We ran DFT (PBEsol) on a neutral vacancy on the Ir sublattice in rhombohedral LaIrAs2 (space group R-3m) (32-atom host supercell) and found that its electronic density of states near the Fermi level (within about 0.4 eV) is 0.268 states/eV per atom.
We ran HSEsol on orthorhombic Ti2NbSi6 (space group C222) and found that its electronic density of states near the Fermi level (within about 0.4 eV) is 0.244 states/eV per atom.
When a neutral Hf antisite on the Cu site in tetragonal HfTiNi2Cu2Ga2 (space group P-4m2) (32-atom host supercell) is calculated with HSE06 hybrid DFT, the electronic density of states near the Fermi level (within about 0.4 eV) is 0.304 states/eV per atom.
When cubic LiMoOsAl (space group F-43m) is calculated with v2-sregTM, the electronic density of states near the Fermi level (within about 0.4 eV) is 0.209 states/eV per atom.
When Nb incorporated on the Sn sublattice in hexagonal Cu3Sn (space group P6_3/mmc) (substitution level 1/6) is calculated with DFT-LDA, the electronic density of states near the Fermi level (within about 0.4 eV) is 0.350 states/eV per atom.
We ran BEEF-vdW on a neutral Ga vacancy (site 3 of 6) in Ga2NAs (space group Pm) (24-atom cell) and found that its electronic density of states near the Fermi level (within about 0.4 eV) is 0.209 states/eV per atom.
When α-MoB2 (space group P6/mmm) is calculated with DFT-LDA, the electronic density of states near the Fermi level (within about 0.4 eV) is 0.494 states/eV per atom.
When a neutral Al antisite on the Mo site (next to 12 Al) in orthorhombic WMo3Cu2Al10 (space group Cmmm) (32-atom host supercell) is calculated with DFT (PBEsol), the electronic density of states near the Fermi level (within about 0.4 eV) is 0.289 states/eV per atom.
When rhombohedral Ta2V3Mo (space group R-3m) is calculated with HSE06 hybrid DFT (remark: doubtful: the average over energy may be far from the value at the Fermi level itself, and can even change the other way), the electronic density of states near the Fermi level (within about 0.4 eV) is 0.440 states/eV per atom.
We ran DFT (PBEsol) on monoclinic Mg2La3Ag (space group C2/m) and found that its electronic density of states near the Fermi level (within about 0.4 eV) is 1.026 states/eV per atom.
When Sb incorporated on the Sn sublattice in hexagonal CaZnSn (space group P6_3mc) (substitution level 1/8) is calculated with r2SCAN meta-GGA, the electronic density of states near the Fermi level (within about 0.4 eV) is 0.236 states/eV per atom.
We ran LDA (VWN) on fcc Fe (space group Fm-3m) and found that its electronic density of states near the Fermi level (within about 0.4 eV) is 1.562 states/eV per atom, its degree of spin polarisation around E_F is -30.36 % and its maximum local spin moment is 2.567 μB. When it is measured, the ordered moment is 0.7 μB (γ (fcc), for Fe, approximate, metastable γ-Fe at low temperature).
When Bi substituting for Te (next to 3 Pb and 3 Sn) in Pb3Sn2HgTe6 (space group P-1) (1 in 18) is calculated with HISS, the electronic density of states near the Fermi level (within about 0.4 eV) is 0.215 states/eV per atom.
We ran r2SCAN meta-GGA on S incorporated on the B sublattice in tetragonal Mn2B (space group I4/mcm) (substitution level 1/8) and found that its electronic density of states near the Fermi level (within about 0.4 eV) is 1.033 states/eV per atom.
We ran mBEEF on a neutral vacancy on the Sc sublattice in tetragonal MgSc2Hf (space group P4/mmm) (48-atom host supercell) and found that its electronic density of states near the Fermi level (within about 0.4 eV) is 0.976 states/eV per atom.
We ran HSE06+D3(BJ) on a neutral Se vacancy (site 2 of 2) in Pt3S2Se2Te2 (space group Cm) (36-atom cell) and found that its electronic density of states near the Fermi level (within about 0.4 eV) is 0.201 states/eV per atom.
We ran HSE06 hybrid DFT on a neutral H interstitial defect in rhombohedral Pt2NiCuAl2 (space group R3m) (24-atom host supercell) and found that its electronic density of states near the Fermi level (within about 0.4 eV) is 0.305 states/eV per atom.
We ran r2SCAN meta-GGA on Cu5Pt3Ni6 (space group Cm) and found that its electronic density of states near the Fermi level (within about 0.4 eV) is 0.881 states/eV per atom, its degree of spin polarisation around E_F is -54.92 % and its maximum local spin moment is 0.842 μB.
When triclinic Mn5Fe (space group P1) is calculated with HSE06 hybrid DFT, the electronic density of states near the Fermi level (within about 0.4 eV) is 0.559 states/eV per atom.
When a neutral Sn vacancy (site 2 of 2) in GeSiCSn (space group Pm) (32-atom cell) is calculated with v2-sregTM, the electronic density of states near the Fermi level (within about 0.4 eV) is 0.228 states/eV per atom.
We ran r²SCAN+SOC on Hf incorporated on the Y sublattice in tetragonal YSc2Al (space group P4/mmm) (substitution level 1/8) and found that its electronic density of states near the Fermi level (within about 0.4 eV) is 1.173 states/eV per atom.
We ran r²SCAN+rVV10 on a neutral W antisite on the Ru site in tetragonal WRuCo2 (space group P4/mmm) (32-atom host supercell) and found that its electronic density of states near the Fermi level (within about 0.4 eV) is 0.745 states/eV per atom.
When Si substituting for Bi in Ba2In2Bi2P (space group C2/m) (1 in 8) is calculated with HSE06 hybrid DFT, the electronic density of states near the Fermi level (within about 0.4 eV) is 0.246 states/eV per atom.
We ran PBEsol+SOC on Mn2AlB2 MAB phase (space group Cmmm) and found that its electronic density of states near the Fermi level (within about 0.4 eV) is 0.603 states/eV per atom, its maximum local spin moment is 0.364 μB and its max. abs. orbital moment on a single atom is 0.001 μB. When it is measured, the ordered moment is 0.71 μB (for Mn, 1.6 K, neutron powder diffraction).
When Nb incorporated on the vanadium sublattice in tetragonal HfTiV2Ge2 (space group I4mm) (substitution level 1/10) is calculated with r2SCAN meta-GGA, the electronic density of states near the Fermi level (within about 0.4 eV) is 0.553 states/eV per atom.
When a neutral vacancy on the Sr sublattice in hexagonal SrNi2Ge (space group P6_3/mmc) (32-atom host supercell) is calculated with DFT (PBEsol), the electronic density of states near the Fermi level (within about 0.4 eV) is 0.625 states/eV per atom.
We ran r²SCAN-L on Pt substituting for Ni (site 2 of 2) in RuNi4Si10 (space group C2/m) (1 in 12) and found that its electronic density of states near the Fermi level (within about 0.4 eV) is 0.258 states/eV per atom.
We ran DFT (PBEsol) on a neutral Si vacancy (site 3 of 4) in Ti3PtSi4 (space group Pm) (32-atom cell) and found that its electronic density of states near the Fermi level (within about 0.4 eV) is 0.608 states/eV per atom.
We ran TM on YSc2Hf3C6 (space group C2/m) and found that its electronic density of states near the Fermi level (within about 0.4 eV) is 0.481 states/eV per atom.
When tetragonal Ti4TaNb3Te4 (space group I4mm) is calculated with rev-vdW-DF2, the electronic density of states near the Fermi level (within about 0.4 eV) is 0.762 states/eV per atom and the E_mix (ref. TiNbTe and TiTaTe, both P4/nmm) is -0.050 meV/atom.
We ran r²SCAN+rVV10 on monoclinic Sn5Te6 (space group C2/m) and found that its electronic density of states near the Fermi level (within about 0.4 eV) is 0.482 states/eV per atom.
When a neutral Ti-on-Ge antisite (4-fold site) in La2TiIr4Ge3 (space group P-4m2) (30-atom cell) is calculated with r2SCAN meta-GGA (remark: doubtful: the average over energy may be far from the value at the Fermi level itself, and can even change the other way), the electronic density of states near the Fermi level (within about 0.4 eV) is 0.628 states/eV per atom.